First-principles data

BeCu3O4 (space group Cm) by LDA => theoretical band gap 0.00 eV
Yb3SnO (space group Pm-3m), with the lattice vectors of Sr3SnO by PBEsol (remark: 4f levels left out) => theoretical band gap 0.00 eV
LaLuAl2O6 (space group R32) by PBEsol => theoretical band gap 4.86 eV
In5AlP2As4 (space group Pm), -2.4% biaxial strain in (001), no Poisson relaxation by PBE0 => theoretical band gap 1.69 eV
Li3Cd (space group Fm-3m), -0.75% uniaxial strain along [111] by LDA => theoretical band gap 0.00 eV
carbon (C) (space group Fd-3m) by HSE06 => theoretical band gap 5.28 eV; vs measured: band gap 5.6 eV (diamond, 300 K)
ZrGe2SiO8 (space group P2/m) by HSE06 => theoretical band gap 2.93 eV
CrVCN (space group R3m) by PBE => theoretical band gap 0.00 eV
CoNiSi4 (space group R-3m), -2.4% biaxial strain in the (0001) plane, other dimensions held by LDA => theoretical band gap 0.00 eV
ordered InP0.625As0.375 (space group Pm) by LDA => theoretical band gap 0.00 eV
LaYAl2O6 (space group R32) by r2SCAN => theoretical band gap 5.16 eV
HfNbN2 (space group Pmma) by PBE => theoretical band gap 0.00 eV
TiSi2O6 (space group C222) by HSE06 => theoretical band gap 5.85 eV
Pb2Cd3S4Se (space group Imm2), with the lattice vectors of Pb2Zn3S4Se by PBE => theoretical band gap 0.74 eV
WSSe (space group P-3m1) by HSE06@PBE => theoretical band gap 1.16 eV; vs measured: WSSe (P3m1): optical gap 1.9 eV (film, 1 layer, 0 K, photoluminescence)
Pb3Sn3S5Se (space group Cm), -4.5% (001) biaxial strain by LDA => theoretical band gap 0.00 eV